Simulation summary

[DFT (LDA)] pyrite-type magnesium ditelluride: V/N = 27.8 A^3/atom; vs measured: volume = 28.89 Å³/atom (diffraction)
[DFT-r2SCAN] LiAgPb2Br6 in R3: V/N = 31.0 A^3/atom
[DFT (LDA)] B2 VFe: V/N = 11.1 A^3/atom; vs measured: volume = 12.32 Å³/atom (diffraction)
[r2SCAN+SOC] ordered PtGeTe0.25S0.75 in R3: V/N = 18.1 A^3/atom